tetragonal BaZrO3 (space group I4/mcm, no. 140)
functional: r²SCAN
lattice parameter along the a axis: 5.945 angstrom
c: 8.412 angstrom
mass density: 6.178 g/cc
average distance from each atom to its closest neighbor: 2.268 angstrom
average nearest-neighbor distance around Ba (CN = 12): 2.973 angstrom
experiment: BaZrO3 (Pm-3m): density = 6.26 g/cm³ (pycnometry)

GaAl4N5 (space group Immm), -3% uniaxial strain along [010]
functional: r²SCAN
lattice parameter along the a axis: 2.908 angstrom
cell parameter along the b axis: 3.952 angstrom
c: 14.56 angstrom
mass density: 4.917 g/cc
average distance from each atom to its closest neighbor: 1.976 angstrom
shortest Ga–neighbor distance in the first coordination shell: 1.976 angstrom

orthorhombic TaNb5As2P4 (space group Imm2, no. 44), biaxially strained by -3% in the (001) plane
functional: r²SCAN
lattice parameter along the a axis: 3.272 angstrom
cell parameter along the b axis: 3.274 angstrom
c: 35.82 angstrom
mass density: 7.957 g/cc
average distance from each atom to its closest neighbor: 2.525 angstrom
shortest Nb–neighbor distance in the first coordination shell: 2.514 angstrom

SrAl2O4 (space group Pnma), at 5 GPa
functional: r²SCAN
lattice parameter along the a axis: 9.141 angstrom
cell parameter along the b axis: 2.886 angstrom
c: 10.51 angstrom
mass density: 4.927 g/cc
average distance from each atom to its closest neighbor: 1.985 angstrom
shortest Sr–neighbor distance in the first coordination shell: 2.409 angstrom

monoclinic Ba2Nb2O7 (space group C2/m, no. 12), uniaxial strain ∥ [010]: -3%
functional: r²SCAN
lattice parameter along the a axis: 8.061 angstrom
cell parameter along the b axis: 10.19 angstrom
c: 5.505 angstrom
mass density: 4.276 g/cc
average distance from each atom to its closest neighbor: 1.991 angstrom
shortest O–neighbor distance in the first coordination shell: 1.827 angstrom

D022-Mn3Ga (space group I4/mmm), +2% uniaxial strain along [001]
functional: r²SCAN
lattice parameter along the a axis: 3.796 angstrom
c: 7.458 angstrom
mass density: 7.246 g/cc
average distance from each atom to its closest neighbor: 2.661 angstrom
shortest Ga–neighbor distance in the first coordination shell: 2.661 angstrom
longest center-to-vertex distance in the Ga coordination polyhedron: 2.684 angstrom
experiment: unstrained Mn3Ga (tetragonal D0_22, I4/mmm): a = 3.912, c = 7.097 Å (300 K, X-ray diffraction); unstrained Mn3Ga (tetragonal, I4/mmm): density = 7184 kg/m³ (300 K, from X-ray cell)

RhSn2 (space group I4/mcm)
functional: GGA-PBEsol
lattice parameter along the a axis: 6.402 angstrom
c: 5.673 angstrom
mass density: 9.723 g/cc
average distance from each atom to its closest neighbor: 2.786 angstrom
average nearest-neighbor distance around Sn (CN = 15): 3.215 angstrom
experiment: a = 6.41, c = 5.65 Å (CuAl2 type (C16)); RhSn2 (CoGe2 type): density = 9.39 g/cm³ (low-temperature form)

orthorhombic SiC (space group Imm2, no. 44)
functional: r²SCAN
lattice parameter along the a axis: 3.092 angstrom
cell parameter along the b axis: 9.388 angstrom
c: 4.500 angstrom
mass density: 3.058 g/cc
average distance from each atom to its closest neighbor: 1.767 angstrom
shortest Si–neighbor distance in the first coordination shell: 1.896 angstrom
experiment: SiC (hexagonal or cubic): density = 3.217 g/cm³

rhombohedral ordered In0.5Ga0.5As0.5Sb0.5 (space group R3m, no. 160)
functional: r²SCAN
lattice parameter along the a axis: 4.327 angstrom
c: 21.41 angstrom
mass density: 5.471 g/cc
average distance from each atom to its closest neighbor: 2.620 angstrom

orthorhombic ZnGeO3 (space group Amm2, no. 38), uniaxial strain ∥ [010]: +3%
functional: r²SCAN
lattice parameter along the a axis: 3.002 angstrom
cell parameter along the b axis: 5.747 angstrom
c: 8.329 angstrom
mass density: 4.298 g/cc
average distance from each atom to its closest neighbor: 1.812 angstrom
shortest Zn–neighbor distance in the first coordination shell: 2.032 angstrom

cubic CoSb3 (space group Im-3, no. 204), at 1 GPa
functional: r²SCAN
lattice parameter along the a axis: 9.024 angstrom
mass density: 7.668 g/cc
average distance from each atom to its closest neighbor: 2.519 angstrom
shortest Sb–neighbor distance in the first coordination shell: 2.519 angstrom
longest center-to-vertex distance in the Sb coordination polyhedron: 2.519 angstrom
volume change: -1.044 %
experiment: CoSb3 (skutterudite, Im-3) at ambient pressure: a = 9.039 Å (298 K), density = 7.64 g/cm³ (298 K, X-ray density)

tetragonal MgAgCu2 (space group I4/mmm, no. 139)
functional: r²SCAN
lattice parameter along the a axis: 3.870 angstrom
c: 7.718 angstrom
mass density: 7.447 g/cc
average distance from each atom to its closest neighbor: 2.733 angstrom